DFT results

rVV10 gives C12H10Cl2ZnN2O4 in P-1 (+3% uniaxial strain along [100]) a calculated band gap of 2.38 eV.
RPA@r2SCAN predicts that Nb2W4Mo3 in P-3m1 has an E_form of -0.04 eV atom⁻¹.
DFT-r2SCAN gives Pd2InBi3 in Amm2 a volume per atom of 25.0 Å³/atom.
When In (I4/mmm) is measured, the volume is 26.14 Å³/atom (diffraction). optPBE-vdW predicts that hcp In in P63/mmc has a volume per atom of 28.5 Å³/atom.
sX-LDA predicts that K4Na2AsBi in P-6m2 has a volume per atom of 33.9 Å³/atom.
GLLB-SC gives HfSn4Se10 in P-3m1 an orientationally averaged effective hole mass (harmonic average) of 0.344 m₀.
DFT-HSE06 gives Hf4Si2CO in P-3m1 a single-crystal elastic constant C33 of 270.7 GPa, a single-crystal elastic constant C44 of 119.1 GPa, a Hill-averaged Poisson ratio of 0.273, a polycrystalline longitudinal sound velocity of 5.197 km/s, a S-wave velocity of the polycrystalline material of 2.905 km/s and an elastic-constant Debye temperature T_D of 390.4 K.
DFT-PBEsol predicts that cadmium(II) selenide in P4_2/mnm (+1.5% biaxial strain in the (100) plane) has a strain energy per atom of 1.289 meV/atom and a mean in-plane stress (negative in compression) of 0.641 GPa.
DFT-PBEsol gives VRhAuZn in I-4m2 (on the lattice of TaRhAuZn) a mean NN distance of 2.770 Å and an avg. NN distance at the V site (12 neighbors) of 2.776 Å.
vdW-DF3-opt1 predicts that CuAg2Se in C2/m has a calculated band gap of 0.00 eV.
DFT-HSE06 predicts that Ag2Zn2AlGaSe6 in P1 has a volume per atom of 24.4 Å³/atom.
PBEsol+DMFT gives SmCo2P2 in I4/mmm (+1.6% uniaxial strain along [001]) (remark: 4f levels left out) a calculated band gap of 0.00 eV.
rev-vdW-DF2 gives elemental fluorine in I4/m (at 8 GPa) a conduction-band effective mass of 1.81 m₀.
MS1 gives Ni4Cu3In3 in P2/m (remark: doubtful: the cell isn't fully relaxed) a density of states N(E) averaged over approximately E_F ± 0.2 eV of 0.553 states/eV per atom.
DFT-PBEsol gives TlVF8 in Amm2 a lowest photon energy hν with α ≥ 10 μm⁻¹ of 3.051 eV, a reflectivity at 589 nm of 13.38 %, a real part of the complex refractive index at 589 nm of 2.153, an extinction coefficient k at 589 nm of 0.005, a real part of the complex refractive index at 193 nm of 1.397 and an extinction coefficient k at 193 nm of 0.703.
DFT-PBEsol predicts that Zn2Si2SbPAs2 in C2 has a volume per atom of 21.9 Å³/atom.